Computed values

| compound | space group | system | functional | remark | result | measured |
|---|---|---|---|---|---|---|
| VGe2 | I4/mmm, no. 139 | - | LDA | - | θD from elastic constants 529.5 K | - |
| Zn2In2S5 | R3m, no. 160 | (11-20) biaxial strain, ε = -2.25% | rev-vdW-DF2 | - | calculated minimum direct band gap 0.161 eV | unstrained Zn2In2S5 (IIIa, R3m): band gap 2.62 eV (300 K, direct, E perpendicular to c, reflection) |
| DyAgCu4 | F-43m, no. 216 | (111) biaxial strain, ε = +1% | HSE06 | doubtful: the cells may be in different spin or electronic states, so their differences needn't come from the stated change | density of states N(E) averaged over approximately EF ± 0.2 eV 0.395 states/eV per atom; spin polarization around the Fermi energy -24.12 %; largest local magnetic moment (spin contribution) 5.105 Bohr magnetons | - |
| Ba2Ag2Pd2Sb3 | I-4m2, no. 119 | - | PBEsol | - | V/N 26.3 Å³/atom | - |
| CoPd2IrGe8 | C2 | at 3 GPa | MS-PBEl | - | density of states N(E) averaged over approximately EF ± 0.4 eV 0.296 states/eV per atom | - |
| RbBaRhF6 | F-43m, no. 216 | - | PET-MAD-S 1.6 (machine-learned potential) | - | min. optical phonon freq. at Γ (imag. as negative) 59.23 cm-1 | - |
| Zr2AlC MAX phase | P63/mmc | - | PBEsol | - | E_form -0.72 eV atom⁻¹ | - |
| Hf2Ti2Ge3 | C2/m | - | MACE-MPA-0 (machine-learned potential) | - | E_form -0.47 eV atom⁻¹ | - |
| K2NaNF6 | Fm-3m | - | SevenNet-0 (machine-learned potential) | - | incompressibility 52 GPa | - |
| Mo4Ru3Ni3 | P3m1, no. 156 | - | PBEsol | - | V/N 13.5 Å³/atom | - |
| K2TeO4 | I4/mmm, no. 139 | - | SevenNet-0 (machine-learned potential) | - | min. optical phonon freq. at Γ (imag. as negative) 130.4 cm-1 | - |
| coesite (SiO2) | C2/c | -1.6% biaxial strain in the (010) plane | mBJ | - | calculated minimum direct band gap 8.369 eV | unstrained SiO2 (P42/mnm): optical gap 8.75 eV (single crystal, 290 K, optical absorption threshold) |